First-principles data

strontium indium selenide (Sr₂In₂Se₅) [Ima2] was studied in HSE06, where its computed smallest direct gap equals 0.830 eV.
strontium lead hafnium oxide (SrPbHf₂O₆) [P4/mmm] was studied in PBE0@PBE, where its computed smallest direct gap equals 5.414 eV.
Within HSE06+D3(BJ), matlockite-type BiOI is found to have a computed smallest direct gap of 2.655 eV. In the lab, it shows a smallest direct gap of 1.94 eV (298 K, optical absorption).
gallium aluminum nitride (GaAl₄N₅) [I-4] (uniaxial strain ∥ [110]: +2%) was studied in DD-r2SCANH, where its computed smallest direct gap equals 5.606 eV.
Within GLLB-SC, K2NiF4-type Ba₂ZrO₄ (+1.5% shear deformation between [001] and [100]) is found to have a computed smallest direct gap of 6.071 eV.
In₄SnSb₂Se [I-42m] was studied in HSE12s, where its computed smallest direct gap equals 0.162 eV.
Within rVV10, C₃H₉ClSn [P2₁/m] is found to have a computed smallest direct gap of 4.327 eV.
Within r2SCAN, RbKLu₂P₂O [I4mm] (at the lattice parameters of RbKSc₂P₂O) is found to have a computed smallest direct gap of 0.405 eV.
Within optB88-vdW, C₄H₁₀Se [P2₁] (under 4 GPa pressure) is found to have a computed smallest direct gap of 3.241 eV.
indium tantalum oxide (InTaO₄) [Cmc2₁] was studied in HSE06, where its computed smallest direct gap equals 3.958 eV.
In₂H₂FBr₃ [P3m1] was studied in HSE06+D3, where its computed smallest direct gap equals 2.552 eV.
Within PBEsol, 4H-ZnS [P6₃mc] (uniaxial strain ∥ [1-100]: -3%) is found to have a computed smallest direct gap of 2.038 eV. As measured, unstrained ZnS (4H, P63mc) has a band gap of 3.85 eV.
potassium cadmium tin iodide (K₂CdSnI₆) [R3] was studied in GW (G₀W₀@r2SCAN), where its computed smallest direct gap equals 2.936 eV.
AgTaO3 [Pm-3m] was studied in HSE06, where its computed smallest direct gap equals 3.774 eV, its directional harmonic mean hole mass ⟨1/m_h*⟩⁻¹ equals 1.506 m0, its isotropic shear modulus μ (Hill approximation) equals 105.4 GPa, its Young's modulus (Voigt–Reuss–Hill average) equals 273.7 GPa, its elastic modulus C11 equals 464.1 GPa and its elastic modulus C12 equals 107.8 GPa.
C₇H₅F₂NO [P2₁] was studied in SG4, where its computed smallest direct gap equals 3.896 eV.
AsS₂ [C2/m] (uniaxial strain ∥ [010]: -1%) was studied in DSH, where its computed smallest direct gap equals 2.228 eV.
Within HSE06, Na₃SbF₆ [R3] is found to have a computed smallest direct gap of 5.595 eV and a directional harmonic mean hole mass ⟨1/m_h*⟩⁻¹ of 5.458 m0.
Within r2SCAN0, Mg₃Cd₃S₄Se₂ [P3m1] (at the lattice parameters of Mg₃Zn₃S₄Se₂) is found to have a computed smallest direct gap of 3.703 eV.
Within HSE06, tantalum oxide (Ta₂O₅) [C2/m] ((010) in-plane biaxial strain of -0.75%) is found to have a computed smallest direct gap of 4.883 eV and a directional harmonic mean hole mass ⟨1/m_h*⟩⁻¹ of 1.241 m0. In experiments on unstrained Ta2O5 (Amm2), the band gap is 4.0 eV (powder, diffuse reflectance).
C₁₀H₁₆O₅ [P1] (under 1 GPa pressure) was studied in rVV10, where its computed smallest direct gap equals 5.460 eV.
MgZn4SSe4 [R3m] was studied in mBEEF, where its computed smallest direct gap equals 2.276 eV.
Within PBEsol, SbAuF₆ [R-3] is found to have a computed smallest direct gap of 0.256 eV.
IF5 [Cmc21] (at 2 GPa) was studied in r2SCAN+D3(BJ), where its computed smallest direct gap equals 5.103 eV.
Within rev-vdW-DF2, hafnium platinum selenide (Hf₃PtSe₈) [P-3m1] ((0001) in-plane biaxial strain of -1.5%) is found to have a computed smallest direct gap of 1.035 eV.
Within HSE06+D3, C₅H₅ClIN [P2₁/m] (uniaxial ε_[001] = -2.25%, ε_⊥ = 0) is found to have a computed smallest direct gap of 3.149 eV and a directional harmonic mean hole mass ⟨1/m_h*⟩⁻¹ of 3.047 m0.
post-perovskite Al₂O₃ (under 6 GPa pressure) was studied in LMBJ, where its computed smallest direct gap equals 6.814 eV. In experiments on Al2O3 (α (sapphire), R-3c) at ambient pressure, the band gap is 8.8 eV.
BaAg₂SnSe₃Te [P1] ((001) in-plane biaxial strain of -3%) was studied in vdW-DF2, where its computed smallest direct gap equals 0.371 eV.
BaPb2Te2Se [Immm] (on the lattice of SrPb2Te2Se) was studied in HSE06, where its computed smallest direct gap equals 1.787 eV.
Li₂Ga₂SiS₆ [Cc] (at the lattice parameters of Li₂In₂SiS₆) was studied in LDA, where its computed smallest direct gap equals 2.223 eV.
CdAl₄Sb₄Se [R3m] (uniaxial strain ∥ [11-20]: -1.2%) was studied in HSE06, where its computed smallest direct gap equals 1.501 eV, its strain energy equals 1.094 meV/atom and its axial stress under uniaxial loading (tensile positive) equals -0.976 GPa.
sodium barium cobalt hydride (NaBaCoH₆) [F-43m] (+3.38% shear deformation between [110] and [001]) was studied in LC-ωPBE, where its computed smallest direct gap equals 9.700 eV, its strain energy equals 0.623 meV/atom and its shear stress equals 0.484 GPa.
hexagonal-diamond Ge ((11-20) in-plane biaxial strain of +1.5%) was studied in HSE06, where its computed smallest direct gap equals 0.335 eV, its strain energy equals 5.853 meV/atom and its average of the two in-plane principal stresses (tension taken as positive) equals 3.080 GPa.